DFT results

## cubic scandium nitride
r2SCAN+rVV10 results
net magnetic moment μ: 0.00 Bohr magnetons per atom

## Mn2FeSn (P21/m)
PBE results
net magnetic moment μ: 0.32 Bohr magnetons per atom
measured: Mn2FeSn (alloy, P63/mmc): saturation moment per atom = 1.045 μB (5 K, neutron powder diffraction)

## UAsS (P4/nmm)
r2SCAN+rVV10 results
remark: the magnetic order is undecided
net magnetic moment μ: 0.89 Bohr magnetons per atom
measured: saturation moment per atom = 0.39 μB (4.2 K, spontaneous moment from easy-axis magnetisation)

## Ba2CuOsO6 (I4/mmm)
r2SCAN results
net magnetic moment μ: 0.26 Bohr magnetons per atom

## LaAgSn (F-43m)
r2SCAN results
net magnetic moment μ: 0.00 Bohr magnetons per atom

## LuAgF4 (P4/nbm)
r2SCAN results
net magnetic moment μ: 0.00 Bohr magnetons per atom

## lutetium pyrogermanate (Lu2Ge2O7) (C2/m)
PBE results
net magnetic moment μ: 0.00 Bohr magnetons per atom

## molybdenum mononitride (MoN) (P21/c)
r2SCAN results
net magnetic moment μ: 0.00 Bohr magnetons per atom

## Ti5As3 (P63/mcm)
r2SCAN results
remark: the magnetic order is undecided
net magnetic moment μ: 0.18 Bohr magnetons per atom

## MgZnF4 (I-4m2)
PBE results
net magnetic moment μ: 0.00 Bohr magnetons per atom

## TiNi4Si (Cmmm)
r2SCAN results
net magnetic moment μ: 0.00 Bohr magnetons per atom

## Pt2HfAl (P63/mmc)
PBE results
net magnetic moment μ: 0.00 Bohr magnetons per atom